* LiI (Fm$\bar{3}$m, cubic): PET-MAD-S 1.6 (machine-learned potential) volume 27 Å³/atom; vs experiment: volume 27.00 Å³/atom (diffraction)
* Cu3Ta2O8 (P-1): DFT-HSE06 (remark: not the ground state) volume 12 Å³/atom
* ZnGaSnSb$_{3}$ (Imm2, orthorhombic): DFT-PBEsol volume 30 Å³/atom
* Y$_{3}$ScAl$_{4}$ (P4/mmm, tetragonal): DFT-PBEsol volume 22 Å³/atom
* Hf$_{3}$ZrNi$_{4}$Ga$_{2}$Sb$_{2}$ (C2, monoclinic): DFT-HSE06 volume 18 Å³/atom
* Hf$_{3}$Si (Pm$\bar{3}$m, cubic): DFT-PBEsol volume 19 Å³/atom
* HfZr2Fe4Co5 (P1): DFT-r2SCAN volume 14 Å³/atom
* Sr$_{4}$NiS$_{6}$ (R$\bar{3}$c, rhombohedral): DFT-PBEsol volume 23 Å³/atom